Computed values

formula  space group  case  functional  remark  B0 [GPa]  observed
ceria (CeO2)  Fm-3m  -  LDA  -  206  bulk modulus = 202 GPa (cubic fluorite, high-pressure powder XRD)
Ga4P2AsSb  Pm  -  r²SCAN  -  72  -
HfZr2N3  C2/m  C2/m order  SevenNet-l3i5 (machine-learned potential)  -  246  -
Co4GePt  P-6m2  -  MACE-MPA-0 (machine-learned potential)  -  209  -
SrAsFeSnO6  R3  -  PET-OMat-S (machine-learned potential)  -  78  -
NbMoW2S4Se4  P-6m2  -  GFN1-xTB (tight binding)  -  57  -
FeOCl-type ZrNBr  -  -  MACE-MPA-0+D3(BJ) (machine-learned potential)  -  45  -
PrLuAgZn  P4mm  -  SevenNet-l3i5 (machine-learned potential)  -  61  -
Na9Ga4  Cmcm  -  PET-OMat-S (machine-learned potential)  -  15  -
Ta2MoWSi8  C222  -  MACE-MPA-0 (machine-learned potential)  -  253  -
GaSb  -  on the lattice of AlSb  r²SCAN  -  48  unstrained GaSb (zincblende, F-43m): bulk modulus = 57 GPa
ordered AlP0.5As0.5  P3m1  -  GFN1-xTB (tight binding)  -  69  -
Co2FeMg  Fm-3m  -  SevenNet-0 (machine-learned potential)  -  167  -
MgTiO3  C2/m  -  MACE-MPA-0+D3(BJ) (machine-learned potential)  -  157  MgTiO3 (R-3): bulk modulus = 161 GPa (single crystal, high-pressure single-crystal X-ray diffraction)
Y6InAlN8  C2/m  -  PET-MAD-S 1.6 (machine-learned potential)  -  159  -
K2IBr  P4/mmm  -  SevenNet-0 (machine-learned potential)  -  15  -
Ge2Si  Pmn21  -  SevenNet-l3i5 (machine-learned potential)  -  74  -
Ag  -  -  PBE  -  92  bulk modulus = 100 GPa (approximate value)
EuLi2Ag3  Cmmm  -  SevenNet-0 (machine-learned potential)  -  44  -
Au4GeSiSb4  Amm2  -  MACE-MPA-0 (machine-learned potential)  -  49  -
Hf2ZrCAs  R3m  -  PET-MAD-S 1.6 (machine-learned potential)  -  123  -
SnTeO4  Cmmm  -  MACE-MPA-0+D3(BJ) (machine-learned potential)  -  175  -
CsLiO  Cmcm  -  PBE+U+D3  -  21  -
cubic TiO2  Fm-3m  -  MACE-MPA-0 (machine-learned potential)  -  234  TiO2 (rutile, P42/mnm): bulk modulus = 216 GPa (298 K)
TaN  P63mc  -  r²SCAN  -  263  TaN (phase not stated): bulk modulus = 288 GPa
Pt5ZnSi  P4/mmm  -  MACE-MPA-0 (machine-learned potential)  -  194  -
Ba2AlTaO6  P4/mmm  -  MACE-MPA-0 (machine-learned potential)  -  148  -
Fe  Fm-3m  -  RPBE  doubtful  267  Fe (α, Im-3m): bulk modulus = 172 GPa (293 K)
Cs2CaZnBr6  Fm-3m  -  PET-OMat-S+D3(BJ) (machine-learned potential)  -  26  -
TaNbMoP3  R3  -  PBEsol  -  216  -
B5NP4  R3m  -  GFN1-xTB (tight binding)  -  185  -
CdO  Fm-3m  -  vdW-DF-cx  -  144  bulk modulus = 147 GPa (powder, high-pressure X-ray diffraction)